First-principles data

Q: What does HSEsol give for GeBi2Te4 (space group R3m)?
A: The computed band gap is 0.5 eV.
In experiments on GeBi2Te4 (R-3m), the band gap is 0.2 eV (0 K).

Task: estimate the PBE+D3(BJ) result for Zr2SeTe3 (space group Pm) (on the lattice of Mo2SeTe3).
Answer: computed band gap 0.0 eV

Q: What does HSE06 give for TaNbO5 (space group Immm) (at 3 GPa)?
A: The computed band gap is 3.2 eV.

Q: What does HSE06@PBE give for monoclinic gallium oxide (+1% uniaxial strain along [010])?
A: The computed band gap is 3.6 eV.
Experiment gives unstrained Ga2O3 (C2/m) a band gap of 4.9 eV (direct).

Q: What does HSE06 give for BiSbSe3 (space group Cm) (remark: doubtful: the step to a band edge, which was taken from another method's bands, may not hold here)?
A: The computed band gap is 0.6 eV.

Q: What does PBE give for CdNiSi2O6 (space group C2/c)?
A: The computed band gap is 1.6 eV.

Task: estimate the PBEsol result for ZrSiGe (space group F222).
Answer: computed band gap 0.0 eV

Q: What does PBEsol give for MnRuSn4 (space group I422)?
A: The computed band gap is 0.0 eV.

Q: What does RPBE give for tin carbide (SnC) (space group P6_3mc)?
A: The computed band gap is 0.7 eV.

Q: What does r2SCAN give for paraelectric lithium niobate?
A: The computed band gap is 2.9 eV.
As measured, LiNbO3 (R3c) has a band gap of 3.95 eV (optical absorption).

Q: What does PBEsol give for cubic BAs (space group F-43m)?
A: The computed band gap is 1.1 eV.
As measured, BAs (F-43m) has a band gap of 1.82 eV (zincblende).

Task: estimate the TASK result for SnPSe3 (space group C2/m).
Answer: computed band gap 1.2 eV
When SnPSe3 (Pc) is measured, the band gap is 2.0 eV (77 K).

Task: estimate the r2SCAN result for MgZn (space group Pm-3m) (at 7.5 GPa).
Answer: computed band gap 0.0 eV
In experiments on MgZn (oP4 (AuCd type), Pmma) at ambient pressure, the band gap is 0 eV (a metal, no gap).

Task: estimate the HSE06@PBE result for a sheet of Ga2SeS.
Answer: computed band gap 3.2 eV

Q: What does PBE+D3(BJ) give for Ga4TeSe3 (space group P3m1) (+0.8% biaxial strain in the (0001) plane)?
A: The computed band gap is 0.3 eV.

Task: estimate the PBE result for a freestanding sheet of Hg3Ga3Se2STe3 (on the lattice of In3Ga3Se2STe3).
Answer: computed band gap 0.0 eV

Task: estimate the HSE06@PBE result for monoclinic yttrium niobate (+1.5% uniaxial strain along [001]).
Answer: computed band gap 5.6 eV
Experiment gives unstrained YNbO4 (monoclinic fergusonite, C2/c) a band gap of 4.55 eV (powder, UV-vis diffuse reflectance).

Q: What does GFN1-xTB (tight binding) give for GeSi5 (space group Imm2) (at 6 GPa)?
A: The computed band gap is 0.3 eV.

Q: What does WC give for LaLuTa2O8 (space group P2)?
A: The computed band gap is 3.9 eV.

Task: estimate the PBE0@PBE result for B2Nb2SO7 (space group Cm) (-3% biaxial strain in the (010) plane).
Answer: computed band gap 3.2 eV

Q: What does r2SCAN+rVV10 give for Pt3NiTe4 (space group R3m)?
A: The computed band gap is 0.0 eV.

Task: estimate the PW91 result for rock-salt SnTe (space group Fm-3m).
Answer: computed band gap 0.0 eV
As measured, it has a band gap of 0.18 eV (NaCl type, 300 K).

Q: What does HSE06 give for Cs2SiF6 (space group Fm-3m) (-2% uniaxial strain along [111])?
A: The computed band gap is 9.5 eV.

Task: estimate the r2SCAN result for Zr4SSe6Te (space group P3m1) (+1% biaxial strain in the (0001) plane).
Answer: computed band gap 0.0 eV

Task: estimate the HSE06@PBE result for K2SnBr6 (space group P21/c) (-1.5% biaxial strain in the (001) plane, other dimensions held).
Answer: computed band gap 2.8 eV

Task: estimate the HSE06@PBE result for InGa2P3 (space group Cm) (+0.75% uniaxial strain along [100]).
Answer: computed band gap 1.9 eV

Q: What does PBE give for HfSiS (space group P4/nmm) (+2% biaxial strain in the (001) plane)?
A: The computed band gap is 0.0 eV.
Experiment gives unstrained HfSiS (PbFCl-type tetragonal, P4/nmm) a band gap of 0 eV (metallic, no gap).

Task: estimate the HSE06 result for CdHgSTe (space group P3m1) (+1% biaxial strain in the (0001) plane).
Answer: computed band gap 0.0 eV

Task: estimate the GW (G₀W₀@PBEsol) result for cubic double perovskite BYNO.
Answer: computed band gap 4.6 eV
When Ba2YNbO6 (Fm-3m) is measured, the band gap is 3.8 eV (powder, diffuse reflectance).

Task: estimate the GLLB-SC result for rhombohedral KNbO3 (space group R3m).
Answer: computed band gap 4.3 eV

Q: What does PBE0@PBE give for rock salt lithium fluoride (at 7.5 GPa)?
A: The computed band gap is 13.3 eV.
In the lab, LiF (rock salt, Fm-3m) at ambient pressure shows a band gap of 13.7 eV (mostly low-temperature values).

Q: What does PBEsol give for a freestanding sheet of Al2SeS (-1% biaxial strain in its plane)?
A: The computed band gap is 2.0 eV.